According to HSE06, PbTiBa2O6 in Amm2, #38 (-4.5% uniaxial strain along [100]) has a calculated Eg^dir of 2.999 eV.
According to HSE06, PbHg4SeTe4 in R3m has a calculated Eg^dir of 0.173 eV.
According to PBE, ordered Ge0.8125Si0.1875 in Cm, #8 (-1% uniaxial strain along [010]) (remark: doubtful: the gap is so narrow that the bands may be crossed or inverted) has a calculated Eg^dir of 0.135 eV.
According to PBE, ordered Cd0.25Zn0.75Se in R3m, #160 has a calculated Eg^dir of 0.728 eV. In the lab, Cd0.25Zn0.75Se (alloy, F-43m) shows a band gap of 2.46 eV (film, 15 K, photoluminescence).
At the revPBE level, Al6GaP7 in R3m, #160 (+3% uniaxial strain along [1-100], other dimensions held) shows a calculated Eg^dir of 1.898 eV.
According to rSCAN, ordered PbS0.5Se0.5 in P3m1, #156 has a calculated Eg^dir of 1.391 eV. Measurements on PbS0.5Se0.5 (alloy, Fm-3m) find a band gap of 0.33 eV (300 K).
According to HSE06@PBE, ordered W0.5Mo0.5O3 in Cmm2, #35 (+3% uniaxial strain along [001], other dimensions held) has a calculated Eg^dir of 2.626 eV.
At the HSE06@PBE level, ordered AlSb0.25As0.75 in P-43m, #215 (+1.5% biaxial strain in the (001) plane, other dimensions held) shows a calculated Eg^dir of 1.258 eV.
According to revPBE+D3(BJ), lonsdaleite (C) in P63/mmc (+0.8% biaxial strain in the (0001) plane) has a calculated Eg^dir of 5.002 eV. As measured, unstrained C (Fd-3m) has a smallest direct gap of 7.3 eV (ultraviolet reflectance with Kramers-Kronig analysis).
At the HSE06@PBE level, a freestanding sheet of ordered GaSe0.5S0.5 shows a calculated Eg^dir of 3.531 eV.
At the HSEsol level, 6H-germanium carbide in P63mc, #186 (started as P63mc) shows a calculated Eg^dir of 4.286 eV.
According to PBE, ScGaCu2O4 in P-3m1, #164 has a calculated Eg^dir of 1.585 eV.
At the PBE level, In2AlP2As in P3m1 shows a calculated Eg^dir of 0.460 eV.
At the GW (G0W0 from LDA) level, B1 strontium monoxide (at 10 GPa) shows a calculated Eg^dir of 5.384 eV. Experimentally, SrO (Fm-3m) has a smallest direct gap of 5.79 eV (at X, at an unstated temperature, by optical measurements, on a single crystal).
According to HSE06, In2ScYN4 in Cm, #8 (+3% shear strain between [001] and [010]) has a calculated Eg^dir of 2.276 eV.
According to HSE06@PBE, K4ZnBi2 in C2221 has a calculated Eg^dir of 0.939 eV.